First-principles data

formula; space group; case; measured; functional; remark; result
Ba2CoO3; Immm; -; -; r2SCAN meta-GGA; -; V/N 17 A^3/atom
Gd-Ir-Pt compound GdIr3Pt2; P6/mmm; -; -; TM; -; V/N 17 A^3/atom
aluminum bismuth oxide AlBiO4; P3_121; -; -; DD-r2SCANH; -; computed minimum direct band gap 4.178 eV
ordered MgS0.25Se0.5Te0.25; P-4m2; -1.6% uniaxial strain along [110]; -; DFT (PBEsol); without LO-TO splitting; highest-frequency Γ mode without LO–TO splitting 338 cm^-1
ordered GaTe0.5S0.5; R3m; -; -; r2SCAN+D3(BJ)-ATM; -; "density of states N(E) averaged over approximately E_F ± 0.2 eV 0.225 states/eV per atom; mean Fermi velocity ⟨v_F⟩ 7.384 10⁵ m/s"
AgInC4N4; P-43m; at 6 GPa; -; PET-OMAD-S (machine-learned potential); -; V/N 22 A^3/atom
lithium scandium oxide LiScO2; I4_1/amd; on the lattice of LiAlO2; -; HSE06 hybrid DFT; -; computed minimum direct band gap 5.425 eV
h-BN; -; +3.6% uniaxial strain along [1-100], other dimensions held; BN (hexagonal (h-BN), P63/mmc): smallest direct gap = 6.45 eV (film, doped, 300 K, photocurrent excitation spectroscopy); evGW0@r2SCAN; -; computed minimum direct band gap 6.391 eV